Computed values

According to HSE06, the (100) surface plane of orthorhombic Ni₅Mo (space group Cmmm, orthorhombic) (5.3 Å film) has a calculated band gap of 0.00 eV.

At the r2SCAN+rVV10 level, Cu substituting for Zn (site 2 of 2) in CdHg4Zn3Te8 (space group Cmm2) (1 in 6) shows a calculated widest gap near the Fermi level of 0.412 eV and a calculated gap between filled and empty levels of 0.000 eV.

At the PBEsol level, trigonal Sn₂Mg₆O (space group P3̄m1, trigonal) shows an elastic Debye temperature of 323.2 K.

According to r²SCAN, tetragonal AlPt₂Mg (space group P4/mmm, tetragonal) has a lattice constant a of 2.906 Å and a lattice constant c of 7.092 Å.

At the GAM level, Ag6ZnGa5 (space group C2/m) (remark: doubtful: it includes the strain energy of another functional's geometry) shows a formation energy of -0.08 eV/atom.

According to MGGAC, cadmium-site vanadium (site 1 of 2) in monoclinic Cd₃Mg₂Te₅ (space group Cm, monoclinic) (1 in 9) has a net spin moment of the cell of 3 μB and a largest spin moment on one atom of 2.644 μB.

According to OFR2, a neutral magnesium-on-indium antisite (Mg_In) in hexagonal InCu₂Mg (space group P6₃/mmc, hexagonal) (32-atom cell, from the pure elements) (remark: doubtful: it includes the strain energy of another functional's geometry) has a formation energy of 0.22 eV.

At the r²SCAN level, a sheet of V2CdCl6 (space group C2/m) (1 layer) (remark: not the ground state) shows a net magnetic moment of 0.67 μB/atom.

According to AM05, monoclinic ZnHg₂S₃ (space group C2, monoclinic) has a calculated widest gap near the Fermi level of 1.533 eV and a calculated gap between filled and empty levels of 1.533 eV.

At the HISS level, the (001) surface plane of orthorhombic AlAu₅Pd₆ (space group Immm, orthorhombic) (18.7 Å film) shows a density of states within about 0.2 eV of the Fermi level of 0.186 states/eV per atom.

According to PET-OMat-S (machine-learned potential), MgRh3In2 (space group P-3m1) has a bulk modulus of 139 GPa.

At the MVS level, the (001) surface plane of tetragonal NiV (space group P4/nmm, tetragonal) (10.8 Å film) shows a net magnetic moment of 0.46 μB/atom.

At the PBEsol level, germanium-site tin (Sn_Ge) (5-fold site) in orthorhombic Rh₂UGe₂ (space group Cmme, orthorhombic) (1 in 12) (remark: not the ground state) shows a lattice constant a of 5.872 Å, a lattice constant b of 5.876 Å, a lattice constant c of 10.05 Å, a mean distance from the doped site to its 5 nearest neighbours of 2.584 Å and a change in volume per atom of 1.704 %.

According to HSE06, rhombohedral In₄AgCu₃Te₈ (space group R3m, rhombohedral) (remark: doubtful: it includes the strain energy of another functional's geometry) has a formation energy of -0.37 eV/atom.

According to HSE06, monoclinic Co₄Hf₆SiGe₅ (space group Cm, monoclinic) has a formation energy of -0.61 eV/atom.

At the RS-DDH level, tetragonal TiPbO₃ (space group P4mm, tetragonal) shows a calculated widest gap near the Fermi level of 3.215 eV and a calculated gap between filled and empty levels of 3.215 eV.

At the PBEsol level, the (0001) surface of MgNiO3 (space group R-3) (18.0 Å film) shows a surface energy of 0.84 J/m2.

According to HISS, the (100) surface plane of tetragonal NbYAsO (space group P4/nmm, tetragonal) (9.8 Å film) has a work function of 3.80 eV.

According to HSE06, the (010) surface plane of orthorhombic Al₅Rh₆Mn (space group Cmmm, orthorhombic) (6.3 Å film) has a work function of 4.72 eV.

At the EAM (force field) level, Heusler AlTiZr₂ shows a volume of 20.5 Å³/atom.

At the v2-sregTM level, a (010) surface slab of GaTi₂Ge₃ (about 11 Å thick (on the ordered crystal's own axes), with Hf for the outermost Ti) shows a calculated band gap of 0.00 eV.

At the HSE06 level, the (100) surface plane of tetragonal Bi₃La (space group I4/mmm, tetragonal) (11.8 Å film) shows a calculated band gap of 0.00 eV.

According to PBEsol, hexagonal Au₃Ir₂Hf₃ (space group P6̄2m, hexagonal) (remark: doubtful) has a density of states within about 0.4 eV of the Fermi level of 0.494 states/eV per atom.

When undoped ScCuO2 (3-layer polytype, R-3m) is measured, the optical gap is 3.88 eV (powder, UV-vis absorption spectra). At the LC-ωPBE level, As substituting for O in delafossite ScCuO2 (space group R-3m) (3.85% As) (remark: doubtful) shows a calculated widest gap near the Fermi level of 6.019 eV.

According to r2SCAN+SOC, Al substituting for Pt (site 1 of 5) in NbPt12Zn3 (space group P4/mmm) (1 in 24) has a density of states within about 0.4 eV of the Fermi level of 0.621 states/eV per atom.

According to GFN1-xTB (tight binding), triclinic GaAl₃PAs₂Sb (space group P1, triclinic) has a shear modulus (Hill average) of 27.75 GPa, a Young's modulus (Hill average) of 72.70 GPa, a highest zone-centre vibration of the computed cell of 395.2 cm⁻¹, an energy of mixing from Ga4PAs2Sb and Al4PAs2Sb in the I-4 structure of -26.13 meV/atom, a Poisson's ratio (Hill average) of 0.310 and a Vickers hardness (empirical estimate) of 4.190 GPa.

According to LDA, the (10-11) surface of CaMg3 (space group P63/mmc) (11.8 Å film) has a work function of 3.57 eV.

According to optB86b-vdW, Y substituting for Au (next to 10 Au and 2 Sn) in Au5Sn (space group R32) (1 in 20) (remark: doubtful: it includes the strain energy of another functional's geometry) has a substitution energy of -2.31 eV.

At the r2SCAN+D3(BJ) level, aluminum-site tin (Sn_Al) in rhombohedral Al₃WHf₂ (space group R3̄m, rhombohedral) (1 in 12) shows a substitution energy of 0.86 eV.

At the r2SCAN+D4 level, a neutral O interstitial in NaCuS (space group P63/mmc) (24-atom cell, from the pure elements) shows a formation energy of -0.47 eV.

According to HSE06, the (100) surface of PbCdZn2Se4 (space group I-4) (9.2 Å film) has an ionization energy of 6.09 eV.

According to r2SCAN+D3(BJ), tellurium-site bismuth (Bi_Te) (site 3 of 8) in trigonal PtZr₂HfTe₈ (space group P3m1, trigonal) (1 in 32) has a lattice constant a of 3.983 Å, a lattice constant c of 25.61 Å, a mean distance from the doped site to its 3 nearest neighbours of 3.001 Å and a change in volume per atom of -0.095 %.